Calculated properties

As₂CaGaLi (P3m1) was studied in DFT (PBEsol), where its ΔE_f equals -0.76 eV per atom.
K₄P₂Zn (R3̄m) (+0.5% biaxial strain in the (0001) plane) was studied in CHGNet 0.3.0 (machine-learned potential), where its V/N equals 34.0 Å^3/atom. When unstrained K4P2Zn (R-3m) is measured, the volume is 34.53 Å³/atom (diffraction).
A sheet of GaTe was studied in DFT (PBEsol), where its E_vac − E_CBM equals 3.82 eV.
Within EAM (force field), Fe2CoNi (P2/m) is found to have a Hill-averaged shear modulus G_H of 55.33 GPa, a Young's modulus (Voigt–Reuss–Hill average) of 148.9 GPa, a ν_VRH of 0.345, a polycrystalline P-wave velocity of 5.301 km s⁻¹, a S-wave velocity of the polycrystalline material of 2.577 km s⁻¹ and a θ_D from the mean sound velocity of 382.8 K.
Within DFT (PBE), simple cubic silicon (remark: doubtful) is found to have a density of states within about 0.4 eV of the Fermi energy of 0.445 states/eV per atom.
Within DFT-LDA, CsCl-type CaCd is found to have a V/N of 25.8 Å^3/atom.
Within PBEsol+D3, Ga₄In₄SSe₇ (P3m1) (+0.75% biaxial strain in the (0001) plane) is found to have a calculated bandgap of 0.34 eV.
O₈ScTa₂Y (P2) (+1.5% biaxial strain in the (001) plane) was studied in DFT (PBE) (remark: doubtful), where its reciprocal of the direction-averaged inverse hole effective mass equals 2.592 m₀.